compound	space group	method	V/N [Å³ per atom]	measured
perrhenic anhydride	No. 19	PET-OMATPES (a learned potential that was trained on r²SCAN), at its own relaxed structure and not DFT's	14.6	volume 14.38 Å³/atom (diffraction)